Calculated properties

Q: What does HSE06 give for Mg₂Ni₃O₆ in C2/m, No. 12?
A: The theoretical direct band gap is 2.33 eV.

Task: estimate the r²SCAN result for the (110) surface of Na₄Cu₂Te₂S in Cmcm, No. 63.
Answer: surface energy γ 0.13 J/m^2

Q: What does r²SCAN give for ZrTiC₂ in R-3m, No. 166?
A: The cell volume per atom is 11.6 Å3/atom.

Q: What does HSE06 give for La3YTe6 in R3?
A: The theoretical direct band gap is 2.34 eV and the theoretical fundamental gap including spin–orbit effects is 1.92 eV.

Task: estimate the r²SCAN result for the (010) surface of Nb₂Ga₂GeSi in Cmcm, No. 63.
Answer: workfunction 4.21 eV

Q: What does RPBE give for the (130) surface of Ti₅O₄ in I4/m, No. 87?
A: The non-dissociative N₂ adsorption energy with the RPBE functional is -1.88 eV.

Q: What does r2SCAN+rVV10 give for KLiSn₂ in P-1, No. 2?
A: The cell volume per atom is 31.1 Å3/atom.

Task: estimate the G0W0 from r2SCAN result for PbTiSnO₆ in P4₂nm, No. 102.
Answer: theoretical G₀W₀ gap 3.13 eV

Q: What does r²SCAN give for Ti2NbIn2N2 in R3m?
A: The magnetization M is 0.00 μ_B/atom.

Task: estimate the r2SCAN+rVV10 result for Cs₄Mg₃F₁₀ in I4/mmm, No. 139.
Answer: E_form -3.47 eV per atom

Task: estimate the r²SCAN result for BP in P6₃mc, No. 186.
Answer: cell volume per atom 11.7 Å3/atom
In experiments on BP (F-43m), the volume is 11.77 Å³/atom (diffraction).

Q: What does HSE06 give for PbCoMnF₆ in R3, No. 146?
A: The magnetization M is 0.22 μ_B/atom.